First-principles data

WPt2 (Immm) (at 4 GPa) was studied in r2SCAN, where its lattice constant a equals 2.759 Å, its lattice constant b equals 3.943 Å, its lattice constant c equals 8.263 Å, its density equals 21.21 g/cm³, its mean distance to the nearest neighbour equals 2.719 Å and its shortest distance from Pt to its first shell of neighbours equals 2.699 Å.
Within PBEsol, NaBiF₆ (P312) (remark: doubtful) is found to have a lattice constant a of 5.368 Å.
Within r2SCAN, PtPdSi₄ (P4/mmm) (at 10 GPa) is found to have a lattice constant a of 4.127 Å, a lattice constant c of 5.304 Å, a density of 7.607 g/cm³, a mean distance to the nearest neighbour of 2.447 Å, a shortest distance from Si to its first shell of neighbours of 2.444 Å and a longest distance from Si to its first shell of neighbours of 2.918 Å.
La₄N₂S₃ (C2/c) (-3% uniaxial strain along [010]) was studied in r2SCAN, where its lattice constant a equals 13.07 Å, its lattice constant b equals 9.826 Å, its lattice constant c equals 6.642 Å, its density equals 5.293 g/cm³, its mean distance to the nearest neighbour equals 2.551 Å and its shortest distance from N to its first shell of neighbours equals 2.354 Å.
Experiment gives unstrained BeSe (sphalerite, F-43m) a density of 4.315 g/cm³. Within r2SCAN, wurtzite BeSe (P6₃mc) (-1.5% biaxial strain in the (11-20) plane) is found to have a lattice constant a of 3.609 Å, a lattice constant c of 5.920 Å, a density of 4.326 g/cm³, a mean distance to the nearest neighbour of 2.213 Å, a shortest distance from Se to its first shell of neighbours of 2.213 Å and a longest distance from Se to its first shell of neighbours of 2.228 Å.
Within r2SCAN+rVV10, ordered W₀.₅Mo₀.₅Te₂ (Cmm2) is found to have a lattice constant a of 3.553 Å, a lattice constant b of 14.52 Å, a lattice constant c of 6.121 Å, a density of 8.311 g/cm³, a mean distance to the nearest neighbour of 2.719 Å and a mean distance from W to its 6 nearest neighbours of 2.722 Å.
YSeI (Pmmn) (-2% biaxial strain in the (001) plane) was studied in HSE06+D3, where its lattice constant a equals 4.141 Å, its lattice constant b equals 5.500 Å, its lattice constant c equals 9.444 Å, its density equals 4.552 g/cm³, its mean distance to the nearest neighbour equals 2.860 Å and its shortest distance from I to its first shell of neighbours equals 3.016 Å.
BaPbBO₃Br (P3) (-1.2% biaxial strain in the (0001) plane) was studied in r2SCAN, where its lattice constant a equals 5.055 Å, its lattice constant c equals 7.249 Å, its density equals 5.002 g/cm³, its mean distance to the nearest neighbour equals 1.963 Å, its shortest distance from Ba to its first shell of neighbours equals 2.568 Å and its longest distance from Ba to its first shell of neighbours equals 2.568 Å.
When HfSi (Pnma) is measured, a = 6.889, b = 3.772, c = 5.223 Å (diffraction, on the paper's own axes) and the density is 10.27 g/cm³ (FeB type). Within r2SCAN, FeB-type HfSi (Pnma) is found to have a lattice constant a of 6.864 Å, a lattice constant b of 3.774 Å, a lattice constant c of 5.226 Å, a density of 10.14 g/cm³, a mean distance to the nearest neighbour of 2.578 Å and a shortest distance from Si to its first shell of neighbours of 2.454 Å.
Co₂AlSi₂ (P3̄m1) was studied in r2SCAN, where its lattice constant a equals 3.893 Å, its lattice constant c equals 4.583 Å, its density equals 5.548 g/cm³, its mean distance to the nearest neighbour equals 2.270 Å, its shortest distance from Al to its first shell of neighbours equals 2.367 Å and its longest distance from Al to its first shell of neighbours equals 2.367 Å.
CaHOF (Pmn21) was studied in r2SCAN, where its lattice constant a equals 3.533 Å, its lattice constant b equals 5.582 Å, its lattice constant c equals 4.923 Å, its density equals 2.603 g/cm³, its mean distance to the nearest neighbour equals 1.531 Å and its mean distance from Ca to its 6 nearest neighbours equals 2.324 Å.
RbSiH₂ (C2) (+2% biaxial strain in the (100) plane) was studied in r2SCAN (remark: doubtful: two programs disagree under PBEsol), where its lattice constant a equals 11.72 Å.